Task: estimate the LDA result for SCl (#41) (remark: doubtful: it relaxed to a cell whose proportions differ from the given one's by over 8%).
Answer: mean electron effective mass 1.28 electron masses

Q: What does r2SCAN give for ordered Si₀.₅Ge₀.₅ (#156) (uniaxial [0001] strain of +2%)?
A: The energy relative to the unstrained cell is 4.657 meV/atom and the uniaxial stress, positive in tension is 3.378 GPa.

Task: estimate the SevenNet-l3i5 (machine-learned potential) result for ordered AlTa₀.₅Nb₀.₅O₄ (#8) (biaxially strained by -1.2% in the (010) plane).
Answer: energy relative to the unstrained cell 3.827 meV/atom and mean in-plane stress, positive in tension -4.283 GPa

Task: estimate the SevenNet-0 (machine-learned potential) result for Ga2AlNP2 (Imm2) (at 5 GPa).
Answer: lowest optical phonon at the zone centre (negative if imaginary) 92.44 cm⁻¹

Task: estimate the LDA result for Cu₃Ni (#123).
Answer: density of states within about 0.2 eV of the Fermi level 0.522 states/eV per atom and mean Fermi velocity 5.278 10⁵ m/s

Task: estimate the PBE+D3(BJ) result for ordered AuGaS₀.₅Se₁.₅ (#156).
Answer: density 6.877 g/cm³, mean distance to the nearest neighbour 2.467 Å, lattice constant a 4.018 Å, lattice constant c 13.86 Å and mean distance from the Au site to its 4 nearest neighbours 2.431 Å

Task: estimate the PBEsol result for AlGa3Sb3As (Cm).
Answer: shear modulus (Hill average) 31.71 GPa, Young's modulus (Hill average) 79.84 GPa, Poisson's ratio (Hill average) 0.259, Vickers hardness (empirical estimate) 4.789 GPa, longitudinal speed of sound in a polycrystal 4.342 km/s and transverse speed of sound in a polycrystal 2.477 km/s

Q: What does PET-MAD-S 1.6 (machine-learned potential) give for body-centered cubic Sr?
A: The volume is 56 Å³ per atom.
Experimentally, Sr (Fm-3m) has a volume of 56.32 Å³/atom (diffraction).

Task: estimate the LDA result for CdTe (#194).
Answer: density 6.249 g/cm³, mean distance to the nearest neighbour 2.782 Å, lattice constant a 4.818 Å, lattice constant c 6.344 Å and mean distance from the Cd site to its 3 nearest neighbours 2.782 Å
As measured, CdTe (cubic, F-43m) has a density of 5.86 g/cm³.

Task: estimate the SevenNet-0 (machine-learned potential) result for PbGe7 (P3m1) (remark: without LO-TO splitting).
Answer: highest zone-center phonon frequency 207 cm⁻¹

Q: What does MACE-MPA-0 (machine-learned potential) give for NbCuO₃ (#63) (remark: without LO-TO splitting)?
A: The highest zone-center phonon frequency is 804 cm⁻¹.

Task: estimate the LDA result for Bi3SbS2Te4 (Cm) (+1.12% shear strain between [100] and [010]).
Answer: mean distance to the nearest neighbour 2.888 Å, shortest distance from S to its first shell of neighbours 2.589 Å and longest distance from S to its first shell of neighbours 3.177 Å

Task: estimate the LDA result for rock-salt ScN.
Answer: shear modulus (Hill average) 171.5 GPa, Young's modulus (Hill average) 408.1 GPa, elastic constant C11 442.5 GPa, elastic constant C12 107.8 GPa, elastic constant C44 174.3 GPa and Poisson's ratio (Hill average) 0.190

Task: estimate the r2SCAN result for NiFeMn (#156) (uniaxial [0001] strain of -2.25%).
Answer: density of states within about 0.2 eV of the Fermi level 1.177 states/eV per atom and mean Fermi velocity 2.964 10⁵ m/s

Q: What does PET-OMAD-S (machine-learned potential) give for ordered Hf₀.₅Ti₀.₅N (#123) (at 7.5 GPa)?
A: The volume is 10 Å³ per atom.

Q: What does PBEsol give for ordered CdS₀.₈Te₀.₂ (#160)?
A: The volume is 27 Å³ per atom.

Q: What does MACE-MPA-0 (machine-learned potential) give for ordered Rb₀.₅Li₀.₅TaO₃ (#155)?
A: The volume is 13 Å³ per atom.

Task: estimate the PBEsol result for ordered PbS₀.₆Se₀.₄ (#166) (biaxially strained by +3% in the (0001) plane).
Answer: energy relative to the unstrained cell 11.17 meV/atom and mean in-plane stress, positive in tension 2.185 GPa

Task: estimate the PBE result for Al₄Ni₂CoRu (#166).
Answer: volume 12 Å³ per atom

Q: What does PBE give for LaB6 (Pm-3m)?
A: The formation energy is -0.6 eV per atom.
In the lab, LaB6 (Pm-3m) shows a formation enthalpy of -400 kJ/mol, or -0.592 eV/atom (cubic hexaboride).

Q: What does HSE06@PBE give for ordered Ga₀.₂₅Al₀.₇₅N (#156) (uniaxial [0001] strain of +1.6%, laterally clamped)?
A: The calculated smallest direct gap is 4.499 eV.
When Ga0.25Al0.75N (alloy, wurtzite, P63mc) is measured, the band gap is 5.25 eV (film, 300 K, deep-UV photoluminescence).

Q: What does AM05 give for TiSiO4 (P2)?
A: The calculated band gap is 4.0 eV.

Q: What does PBE give for PtLiO₆Cl (#149) (remark: without LO-TO splitting)?
A: The highest zone-center phonon frequency is 693 cm⁻¹.

Task: estimate the PBE result for L12 NiFe₃ (uniaxial [001] strain of +1%).
Answer: net magnetic moment 1.8 μB per atom

Q: What does PBEsol give for ordered Mg₀.₅Zn₀.₅O (#31) (remark: without LO-TO splitting)?
A: The highest zone-center phonon frequency is 548 cm⁻¹.

Q: What does HSEsol give for ordered InSb₀.₂₅As₀.₇₅ (#215) (biaxially strained by +3% in the (001) plane) (remark: doubtful: the step to a band edge, which was taken from another method's bands, may not hold here)?
A: The calculated band gap is 0.0 eV.

Q: What does LDA give for MoSSe (#187) (biaxially strained by +3.6% in the (0001) plane) (remark: doubtful: the gap is so narrow that the bands may be crossed or inverted)?
A: The calculated band gap is 0.0 eV.
Experimentally, MoSSe (P3m1) has an optical gap of 1.68 eV (film, 1 layer, photoluminescence).

Task: estimate the PBEsol result for CsVBr3 (P63/mmc) (remark: not the ground state).
Answer: net magnetic moment 0.6 μB per atom

Q: What does rev-vdW-DF2 give for Pb2TiNbO6 (Pmm2)?
A: The formation energy is -2.4 eV per atom.

Task: estimate the PBEsol result for rock-salt VC (biaxially strained by -0.8% in the (001) plane).
Answer: density 6.016 g/cm³, mean distance to the nearest neighbour 2.048 Å, shortest distance from C to its first shell of neighbours 2.048 Å, longest distance from C to its first shell of neighbours 2.071 Å and strain normal to the (001) plane 0.323 %
As measured, unstrained VC (NaCl type, Fm-3m) has a density of 5.81 g/cm³ (theoretical density).

Q: What does PET-MAD-S 1.6 (machine-learned potential) give for Sn₃CdS₄ (#166) (uniaxial [0001] strain of +3%)?
A: The volume is 24 Å³ per atom.

Task: estimate the MACE-MPA-0 (machine-learned potential) result for Ag₂YTm (#225) (biaxially strained by -1.5% in the (111) plane).
Answer: volume 23 Å³ per atom